DFT results

Task: estimate the GGA-PBEsol result for orthorhombic lithium phosphate (Pnma) ((001) plane strained biaxially by -3%).
Answer: volume 9.5 Å³ per atom
As measured, unstrained Li3PO4 (Pnma) has a volume of 9.93 Å³/atom (diffraction).

Q: What does DFT-LDA give for orthorhombic LiMoPO5 (Pnma)?
A: The longest distance from Mo to its first shell of neighbours is 2.097 Å.

Q: What does PBE+D3(BJ) give for hexagonal ordered W0.25Mo0.75S2 (P-6m2)?
A: The volume is 17.3 Å³ per atom.

Q: What does r²SCAN give for CaPd2Ge2 (I4/mmm)?
A: The lattice constant a is 4.289 Å, the lattice constant c is 10.20 Å, the density is 7.050 g/cm³, the mean distance to the nearest neighbour is 2.660 Å, the shortest distance from Ge to its first shell of neighbours is 2.505 Å and the longest distance from Ge to its first shell of neighbours is 2.509 Å.
Experiment gives CaPd2Ge2 (I4/mmm) a = 4.322, c = 9.967 Å (ThCr2Si2-type tetragonal, 300 K, powder XRD).

Task: estimate the GGA-PBE result for orthorhombic In6P5As (C222) (-2.4% biaxial strain in (001), no Poisson relaxation).
Answer: energy relative to the unstrained cell 13.30 meV/atom and mean in-plane stress, positive in tension -3.463 GPa

Task: estimate the SevenNet-0 (machine-learned potential) result for tetragonal MgAlCH (P4/mmm) (+0.75% axial strain in the [110] direction) (remark: doubtful: it relaxed to a cell whose proportions differ from the given one's by over 8%).
Answer: energy relative to the unstrained cell 0.479 meV/atom and uniaxial stress, positive in tension 2.117 GPa

Task: estimate the PBE+U result for trigonal Mg2Co2Ir2O9 (P-3c1).
Answer: energy of formation -1.70 eV per atom

Task: estimate the SCAN result for cubic perovskite CaSnO3 (Pm-3m).
Answer: energy of formation -2.36 eV per atom

Q: What does GGA-PBE give for orthorhombic TiTaO4 (Cmmm)?
A: The lattice constant a is 6.678 Å, the lattice constant b is 6.814 Å, the lattice constant c is 3.022 Å, the density is 7.071 g/cm³, the mean distance to the nearest neighbour is 2.018 Å and the shortest distance from Ti to its first shell of neighbours is 2.012 Å.

Q: What does DFT-LDA give for monoclinic HgZn5S6 (Pm) (in the unit cell of HgZn5Se6)?
A: The hole mass (harmonic mean over directions) is 0.298 m_e.

Task: estimate the PET-OMat-S (machine-learned potential) result for TaNbP2 (Imm2) (+1% biaxial strain in the (010) plane).
Answer: lowest optical phonon at the zone centre (negative if imaginary) 152.8 cm⁻¹

Task: estimate the GGA-PBE result for polar orthorhombic hafnium oxide (Pca21).
Answer: static permittivity 23.3
In the lab, HfO2 (orthorhombic ferroelectric, Pca21) shows a static permittivity of 30 (approximate value, polycrystalline film).

Task: estimate the PET-OMAD-S (machine-learned potential) result for orthorhombic Sn2Cd2Se3Te (Pmmm).
Answer: volume 25.4 Å³ per atom

Task: estimate the GGA-PBE result for ThCr2Si2-type BaPd2As2 (I4/mmm) ((001) plane strained biaxially by +3.6%).
Answer: density of states within about 0.2 eV of the Fermi level 0.439 states/eV per atom

Q: What does MACE-MPA-0+D3(BJ) (machine-learned potential) give for orthorhombic ordered Ge0.5Si0.5O2 (Cmmm)?
A: The energy of formation is -2.38 eV per atom.

Task: estimate the WC result for a nanosheet of TaMoSe3Te.
Answer: calculated band gap 0.00 eV

Q: What does DFT-LDA give for AgCuCl2 (P3m1) (on the lattice of AgCuBr2) (remark: without LO-TO splitting)?
A: The top optical phonon is 214 cm⁻¹.

Task: estimate the HSE result for trigonal GaAl2NAs2 (P3m1).
Answer: calculated band gap 0.00 eV

Q: What does r²SCAN give for GeSi2 (Imma)?
A: The hole mass (harmonic mean over directions) is 0.180 m_e.

Q: What does HSE06+D3(BJ) give for trigonal ordered MgSe0.25Te0.75 (P3m1)?
A: The calculated band gap is 2.85 eV.

Q: What does PET-MAD-S 1.6+D3(BJ) (machine-learned potential) give for orthorhombic barium titanate (Amm2)?
A: The volume is 12.8 Å³ per atom.
In experiments on it, the volume is 12.87 Å³/atom (diffraction).

Q: What does PBE0@PBE give for a nanosheet of In4Ga2Se5S (isotropic in-plane strain of -1.5%)?
A: The calculated smallest direct gap is 3.622 eV.

Q: What does RPBE give for monoclinic Ge3CO8 (C2) (remark: doubtful: it includes the strain energy of another functional's geometry)?
A: The energy of formation is -1.11 eV per atom.

Task: estimate the GGA-PBEsol result for tetragonal ordered Hf0.25Zr0.75O2 (P-42m) ((110) plane strained biaxially by -3%).
Answer: energy relative to the unstrained cell 15.88 meV/atom and mean in-plane stress, positive in tension -7.310 GPa